Simulation summary

r2SCAN predicts that Lu5Pt3 (P63/mcm) has a volume per atom of 22 Å³/atom.
optB86b-vdW gives KO3Sb (R-3) a volume per atom of 16 Å³/atom. As measured, KO3Sb (R-3) has a volume of 15.11 Å³/atom (diffraction).
r2SCAN predicts that MgMn3Rh4Te4 (P-4m2) has a density of 7.90 g cm⁻³, an energy relative to competing phases of 62 meV per atom, a cohesion energy of 4.01 eV per atom and a DOS(EF) of 0.41 per eV per atom.
HSE06 gives ordered Rb0.5Li0.5LuS2 (R-3m) a theoretical bandgap of 3.1 eV.
HSE06 gives AgNO3 (R-3c) a net magnetic moment μ of 0.0 μB per atom.
r2SCAN predicts that MgN2W (P6_3/mmc) has a density of 10.13 g cm⁻³, an energy relative to competing phases of -198 meV per atom and a cohesion energy of 5.89 eV per atom.
r2SCAN+rVV10 predicts that HI2K (I4/mcm) has a bulk modulus B0 of 13 GPa.
r2SCAN+U gives CoF6KNi (Pmmm) a density of 3.72 g cm⁻³ and an energy relative to competing phases of 43 meV per atom.
HSE06 predicts that CsPb2BrF4 (P4/mmm) has a theoretical Eg^dir of 3.98 eV.
r2SCAN+rVV10 predicts that InK2ScSe4 (P2/m) has a first-step mass loss due to Se release of 14.3 %.
r2SCAN gives cubic KClO4 (F-43m) a density of 2.22 g cm⁻³, an energy relative to competing phases of 86 meV per atom and a cohesion energy of 2.93 eV per atom. When it is measured, the density is 2.177 g/cm³ (cubic, 613 K, X-ray density, X-ray powder diffraction).
PBE gives CrV2N3 (P-62m) a volume per atom of 8 Å³/atom.